PBEsol gives MgSnC2N4 (R-3m) a stiffness matrix element C33 of 252.8 GPa, a stiffness matrix element C44 of 12.80 GPa, a Poisson's ratio (Voigt–Reuss–Hill average) of 0.384, a v_L (polycrystal) of 5.394 km s⁻¹, a transverse acoustic velocity v_T in polycrystalline form of 2.345 km s⁻¹ and a θ_D from elastic constants of 333.8 K.

PET-OMat-S (machine-learned potential) predicts that Ir1 Ni1 Sn2 Sr1 (#129) has a formation energy from the elements of -0.43 eV/atom.

r2SCAN+rVV10 predicts that Ag1 B1 C4 N4 (#215) (biaxially strained by +1.6% in the (001) plane) has a theoretical minimum direct band gap of 4.651 eV.

r²SCAN predicts that Sn3Ge2Si7 (P3m1) has a formation energy from the elements of 0.13 eV/atom.

LDA gives USb2 (P4/nmm) (remark: not the ground state) a density of states within about 0.2 eV of the Fermi energy of 2.843 states/eV per atom and a maximum spin magnetic moment on a single atom of 1.639 μ_B. When USb2 (P4/nmm) is measured, the ordered moment is 1.88 μB (for U).

PBEsol predicts that Cu1 I1 Ni2 O6 (#146) (remark: doubtful) has an average volume per atom of 10.4 Å³ per atom.

PBEsol predicts that Mg1 O8 P2 Sn1 (#12) (biaxially strained by +0.5% in the (010) plane) has a strain-induced change in total energy of 0.085 meV/atom and an average in-plane stress (tensile positive) of 0.683 GPa.

HSE06 gives Er1 Na1 O2 (#141) a net magnetic moment μ of 0.75 Bohr magnetons per atom.

MACE-MPA-0 (machine-learned potential) predicts that F6 Mg1 Mn1 Rb2 (#123) (remark: not the ground state) has an average volume per atom of 15.3 Å³ per atom.

r2SCAN+rVV10 gives Co6 Ni1 Si2 Ta2 (#156) a density of states within about 0.4 eV of the Fermi energy of 0.817 states/eV per atom.

r²SCAN gives Ge1 Hf1 O8 Zn4 (#12) an a-axis lattice constant of 10.47 Å, a b-axis lattice constant of 5.939 Å, a c-axis lattice parameter of 6.082 Å, a mass per unit volume of 6.836 g/cm^3, an average nearest-neighbour interatomic distance of 1.955 Å and a conventional-cell β of 124.6 degrees.

HSE06 predicts that Au7 Co1 (#225) (remark: not the ground state) has a theoretical band-gap energy of 0.00 eV.